ZnTe, doped with 10^18 cm⁻³ Li, grown at 925 °C with anion share 1 by VASP (PBEsol with hybrid band edges) => log10 of the hole concentration in cm⁻³ 17.94, log10 dopant solubility [cm^-3] 20.95, dopant supersaturation -0.672 eV
dilute solid solution of tantalum in copper held at 575 °C and −0.8 GPa by VASP (PBE) (remark: positive pressure is hydrostatic tension) => vacancy-impurity binding energy EB 0.0847 eV, solute relaxation volume (ΔV_rel) 8.42 Å³, attempt frequency ν0 3.97 THz, log10 of the impurity diffusion coefficient in cm² s⁻¹ -12.74
MgCdSe2 on In2PAs at +0.5% strain, cation first, with P–Zn pairs by VASP (PBE) (remark: positive if it keeps its carrier in the second material) => valence band offset 1.09 eV, conduction band edge offset 0.292 eV
La2Ti2Ge2H3 in I4/mmm, (001) surface by r²SCAN+rVV10 => work function 3.38 eV
Sc6Pt8F3 in Pm-3m, (100) face by r²SCAN+rVV10 => surface formation energy 0.20 J/m^2
TcO2 in P42/mnm by r2SCAN meta-GGA => magnetic moment per atom 0.00 Bohr magnetons per atom
Mg8B5N10I in Imma by r2SCAN meta-GGA => magnetic moment per atom 0.00 Bohr magnetons per atom
dilute solid solution of zirconium in aluminum held at 520 °C and +0.5 GPa by DFT (PBEsol) (remark: positive pressure is hydrostatic tension) => solute–vacancy exchange migration energy Em 1.04 eV, attempt frequency ν0 5.48 THz
PbSb2O6 in P-31m, Ge at the Sb position by r²SCAN, against HSE06's band edges => donor ionization energy 3.34 eV, dopant acceptor level above the valence band maximum 0.24 eV, deepest defect level measured from the nearest band edge 0.24 eV
SiC: 4H-SiC with 2 C and 3 O added, in charge state −1, structure 5bd6dd by r2SCAN meta-GGA => ΔE vs. initial structure -5.68 eV
CaSbO2I in P21/m by r2SCAN meta-GGA => calculated direct gap Eg^dir 3.49 eV
Al3WN5 in P1 by r2SCAN meta-GGA => calculated band gap 2.49 eV
Li5NpO6 in C2/m by r²SCAN+rVV10 => D_calc 5.45 g/cm^3, formation energy ΔEcp relative to the most competing phases -16 meV per atom, cohesive energy 4.99 eV/atom
Li2GeO3 in Cmc21 by r2SCAN meta-GGA => enthalpy of formation -2.13 eV/atom
Ba2InSbTe5 in Cmc21 by r²SCAN+rVV10 => magnetic moment per atom 0.00 Bohr magnetons per atom
ScZrV2Ge2 in P4mm by r2SCAN meta-GGA => enthalpy of formation -0.71 eV/atom
BaPtIn in P4/nmm, (001) face by r2SCAN meta-GGA => surface formation energy 0.41 J/m^2
KI in Cmcm by r²SCAN+rVV10 => enthalpy of formation -1.66 eV/atom [lab value: KI (Fm-3m): formation enthalpy = -78.88 kcal/mol (298 K)]
NbC on nitride planes Al·Al·Al·Al·Al·Al·Al·Al·Al·Al·Al·Al·Al on GaN at −2% strain by our DFT code (PBE) (remark: planes in order from the GaN) => sheet carrier density 18.1 10¹²/cm², mean barrier height ⟨ΦB⟩ 1.89 eV, minimum nitride-plane buckling 0.61 angstrom, depth of the 2DEG 12.6 angstrom, intersubband spacing 0.332 eV
GaSb doped to 10^20.28 cm⁻³ with zinc, grown at 700 °C in 10^−0.5 bar of hydrogen with the anion chemical potential a fraction 0.85 of the way from the anion-poor to the anion-rich limit, and subsequently annealed at 550 °C by VASP (PBEsol with hybrid band edges) => log10 of the hole concentration in cm⁻³ 20.28, log10 of the number of compensating elementary charges per cm³ 18.06, log10 dopant solubility [cm^-3] 20.46, dopant supersaturation -0.115 eV
γ′-Ni3Al in Pm-3m by DFT (PBEsol) => highest magnetic moment on any atom 0.26 Bohr magnetons, volume magnetization μ0M 0.19 T, absolute spin polarisation at the Fermi level 53 %, lowest energy among non-FM spin configurations, referenced to FM 5 meV per magnetic atom [lab value: ordered moment = 0.075 μB (cubic Cu3Au type (L1_2), for Ni, magnetisation), saturation moment per atom = 0.0563 μB (magnetization measurement)]
S-phase MgCuAl2 by r2SCAN meta-GGA => enthalpy of formation -0.20 eV/atom [lab value: formation enthalpy = -63.22 kJ/mol, or -0.1638 eV/atom]
Er3Pt2 in R-3 by r2SCAN meta-GGA => D_calc 12.72 g/cm^3, formation energy ΔEcp relative to the most competing phases 12 meV per atom, density of states at the Fermi level 0.99 per eV per atom
LaPtInGe in Immm by r2SCAN meta-GGA => enthalpy of formation -0.90 eV/atom